- AlPO$_4$ in P6$_3$mc, (0001) plane strained biaxially by -2.4%: PET-OMAD-S (machine-learned potential) average volume per atom 17.3 Å³ per atom; vs expt.: unstrained AlPO4 (P3221): volume = 12.88 Å³/atom (298 K, diffraction)
- CsCl-type RbBr in Pm$\bar{3}$m, under uniaxial strain of +1.5% in the [110] direction: PW91 computed electronic band gap 4.17 eV; vs expt.: unstrained RbBr (rock salt, Fm-3m): band gap = 7.2 eV (mostly low-temperature values)
- WZ GaAs, under uniaxial strain of -1.6% in the [1$\bar{1}$00] direction: HSE06@PBE computed E$_g$ (direct) 1.077 eV; vs expt.: unstrained GaAs (F-43m): band gap = 1.43 eV (bulk)
- CsNaPdI$_2$Br$_4$ in I$\bar{4}$m2: WC (remark: doubtful: it includes the strain energy of another functional's geometry) formation energy from the elements -1.22 eV/atom
- ordered Sc$_{0.25}$In$_{0.25}$Al$_{0.5}$N in P4/mmm: r²SCAN computed E$_g$ (direct) 1.464 eV
- Ti$_4$WC$_5$ in R$\bar{3}$m, under biaxial strain of +1.6% in the (0001) plane, other dimensions fixed: DFT-LDA computed electronic band gap 0.00 eV
- CdSnO$_3$ in C2/m, under biaxial strain of -3% in the (001) plane, other dimensions fixed: GGA-PBE computed E$_g$ (direct) 0.719 eV; vs expt.: unstrained CdSnO3 (Pnma): optical gap = 3.0 eV (at an unstated temperature)
- Ni3Fe in P-6m2: EAM (force field) average volume per atom 11.1 Å³ per atom; vs expt.: Ni3Fe (Pm-3m): volume = 11.14 Å³/atom (diffraction)
- Mo$_4$Te$_3$ in R$\bar{3}$m: PBE+D3(BJ) DOS within ~0.2 eV of E$_F$ 0.793 states/eV per atom
- Bi$_5$SbTe$_9$, 2D sheet: HSE06@PBE electron affinity 4.30 eV
- Ga$_3$Al$_3$P$_5$As in Pmm2: GGA-PBE lattice parameter a 3.922 Å, b-axis lattice constant 11.77 Å, lattice constant c 5.539 Å, volumetric mass density 3.376 g/cm3, average distance from each atom to its closest neighbor 2.390 Å
- Ga$_7$P$_5$As$_2$ in R3m, under biaxial strain of +3% in the (10$\bar{1}$0) plane, other dimensions fixed: revPBE+D3 energy difference ΔE with respect to the unstrained lattice 21.20 meV atom⁻¹, mean in-plane stress (negative in compression) 4.815 GPa
- alpha-Ga, under uniaxial strain of +1% in the [010] direction: DFT-LDA (remark: without LO-TO splitting) ω$_{max}$(Γ) 243 cm-1; vs expt.: unstrained Ga (Cmce): highest zone-centre phonon = 246 cm⁻¹ (Raman scattering)
- ordered Ge$_{0.5}$Si$_{0.5}$P in R3m: rev-vdW-DF2 computed electronic band gap 0.89 eV
- GeWO$_5$ in I4mm: GGA-PBE (remark: doubtful) harmonic average of the effective mass of holes over crystal directions 1.454 m_e
- ordered In$_{0.5}$Ga$_{0.5}$S, 2D sheet: MACE-MPA-0+D3(BJ) (machine-learned potential) average in-plane Young's modulus of the sheet 53.20 N/m
- Zr$_2$CN in C2/c: GGA-PBE formation energy from the elements -1.39 eV/atom
- rock-salt AgF in Fm-3m, -2.4% uniaxial strain along [001]: TPSS computed electronic band gap 0.00 eV; vs expt.: unstrained AgF (rocksalt, Fm-3m): band gap = 2.8 eV (indirect)
- ordered BaSn$_{0.5}$Ge$_{0.5}$Se$_2$, 2D sheet, using the Ba$_2$SnGeS$_4$ cell parameters: DFT-LDA (remark: doubtful) E$_{vac}$ − E$_{VBM}$ 3.06 eV
- MoTe$_2$, 2D sheet: AM05 electron affinity 3.66 eV
- CdPbSi2O7 in C2: MACE-MPA-0 (machine-learned potential) (remark: without LO-TO splitting) ω$_{max}$(Γ) 1038 cm-1
- hexagonal diamond Si in P6$_3$/mmc: revPBE lowest zone-center optical phonon frequency (negative if imaginary) 107.4 cm-1
- TaTi$_3$Si$_4$ in Pmmm: PET-OMat-S (machine-learned potential) bulk elastic modulus 141 GPa
- ordered Sn$_{0.75}$Si$_{0.25}$C in P$\bar{4}$3m: GGA-PBEsol computed electronic band gap 1.63 eV